DFT results

With GGA-PBEsol, we obtain for Ga4In2PSb5 (space group #156) (+1.2% biaxial strain in the (11-20) plane) a V/N of 29.6 Å³ per atom.
Calculations on W2NiAl3 (space group #166) (-4.5% uniaxial strain along [0001]) with rev-vdW-DF2 yield a V/N of 13.4 Å³ per atom.
Calculations on HgSb2 (space group P-3m1) with HSE yield a V/N of 29.8 Å³ per atom.
With HSE12, we obtain for A15 Mo3Ir (+1% uniaxial strain along [111]) a V/N of 15.1 Å³ per atom.
With vdW-DF-cx, we obtain for WOCl4 (space group #79) a V/N of 21.6 Å³ per atom. In the lab, it shows a volume of 23.94 Å³/atom (diffraction).
Calculations on ordered Sn0.25Si0.75 (space group #164) (+3% uniaxial strain along [0001]) with MS0 yield a V/N of 24.0 Å³ per atom.
Calculations on chalcopyrite CuGaTe2 with PET-OMat-S+D3(BJ) (machine-learned potential) yield a V/N of 26.9 Å³ per atom.
With GGA-PBEsol, we obtain for In2B3P5 (space group #44) a V/N of 15.7 Å³ per atom.